Calculated properties

With vdW-DF, we obtain for fluorite-type CoSi2 (space group Fm-3m) (remark: without LO-TO splitting) a highest-frequency Γ mode without LO–TO splitting of 306 cm⁻¹.
With WC, we obtain for CoAl3 (space group P4/mmm) (-1.2% uniaxial strain along [100]) an electronic density of states near the Fermi level (within about 0.2 eV) of 0.440 states/eV per atom and an average Fermi velocity of 5.843 10⁵ m/s.
With AM05, we obtain for ordered Cd0.5Zn0.5S (space group R3m) (-2% (0001) biaxial strain) a volume of 21.6 Å³/atom.
With r²SCAN, we obtain for ZrCrN2 (space group R-3m) (remark: doubtful: it includes the strain energy of another functional's geometry) an E_form of -1.33 eV atom⁻¹.
With TPSS, we obtain for MnCoPtNi (space group Pmm2) a total magnetic moment per atom of 1.54 Bohr magnetons per atom.
With r²SCAN, we obtain for ordered GaP0.2As0.8 (space group R3m) (+1.5% (0001) biaxial strain) an a-axis lattice constant of 4.036 Å, a lattice parameter c of 48.39 Å, a volumetric mass density of 4.957 g/cm^3, an avg. NN distance rNN of 2.435 Å, a shortest Ga nearest-neighbour distance of 2.365 Å and a maximum first-shell bond length around gallium of 2.467 Å.
With PW91, we obtain for Ba2CaTa3O9 (space group P4/mmm) (remark: doubtful) an electronic density of states near the Fermi level (within about 0.4 eV) of 0.227 states/eV per atom.
Calculations on NaLaSi4 (space group Pmmm) with PET-OMat-S (machine-learned potential) yield a lowest zone-centre optic mode frequency (negative when imaginary) of -66.52 cm⁻¹.
With HSE06@PBE, we obtain for RbLaSn2O6 (space group P4/mmm) (+0.75% (100) biaxial strain) a theoretical band-gap energy of 2.82 eV.
With PBEsol, we obtain for orthorhombic tridymite (SiO2) (space group C222_1) (uniaxially strained by +4.5% along [010]) (remark: doubtful) an orientationally averaged effective hole mass (harmonic average) of 2.354 m0.
As measured, Mg3As2 (cubic, Ia-3) has a band gap of 2.6 eV. With PBEsol, we obtain for β-Mg3As2 (space group P-3m1) a theoretical Eg^dir of 0.921 eV.
Calculations on TiSTe (space group R3m) (at 2 GPa) with LDA yield a volume of 20.7 Å³/atom.
Calculations on Mg2PCl (space group R3m) (-1.2% (0001) biaxial strain) with MACE-MPA-0 (machine-learned potential) yield a volume of 25.0 Å³/atom.
In experiments on unstrained BaTiO3 (tetragonal, P4mm), the smallest direct gap is 3.05 eV (single crystal, 298 K, from k^2 extrapolation, optical absorption edge). With LDA, we obtain for rhombohedral BaTiO3 (space group R3m) (+2.4% biaxial strain in the (0001) plane, other dimensions held) a theoretical Eg^dir of 2.803 eV.
With HSE06@PBE, we obtain for ordered Al0.75Ga0.25P (space group P-43m) (under biaxial strain of +1.6% in the (111) plane, other dimensions fixed) a theoretical Eg^dir of 2.267 eV.
With LDA, we obtain for PdAuAgBi (space group R-3m) (at 20 GPa) an electronic density of states near the Fermi level (within about 0.2 eV) of 0.252 states/eV per atom.
In experiments on GeO2 (P42/mnm), the highest zone-centre phonon is 873 cm⁻¹ (rutile-type, 300 K, micro-Raman spectroscopy). Calculations on argutite (GeO2) with PBEsol (remark: without LO-TO splitting) yield a highest-frequency Γ mode without LO–TO splitting of 817 cm⁻¹.
With r²SCAN+rVV10, we obtain for Mo4SSe4Te3 (space group P3m1) (+1% (0001) biaxial strain) a strain-induced change in total energy of 2.653 meV per atom and a mean in-plane stress (negative in compression) of 1.883 GPa.
Calculations on InGa2Al2Sb5 (space group Cm) with revTPSS yield an electron effective mass of 0.04 m0.
With PBEsol, we obtain for AgCuAs2S2 (space group Pmc2_1) (uniaxially strained by -0.8% along [100]) a maximum first-shell bond length around copper of 2.409 Å and a mean lateral strain ε_lat of 0.261 %.
Calculations on WTiC (space group Pna21) with PET-OMat-S (machine-learned potential) yield a compression modulus of 245 GPa.
With LDA, we obtain for TeSe (space group P3_221) (-1.6% (0001) biaxial strain) a strain-induced change in total energy of 2.325 meV per atom and a mean in-plane stress (negative in compression) of -0.880 GPa.
With PBEsol, we obtain for HTaO3 (space group R-3c) an E_form of -2.13 eV atom⁻¹.
Calculations on Ni2Si3 (space group P-3m1) (at the lattice parameters of Ni2Ga3) with PBE yield an avg. NN distance rNN of 2.390 Å and an avg. 1NN shell distance (Si site) of 2.646 Å.